Computed values

Hg3 Se4 Tl2 (C2/c) by r²SCAN+rVV10 -> average volume per atom 27.7 Å³/atom [experiment: volume = 27.26 Å³/atom (293 K, diffraction)]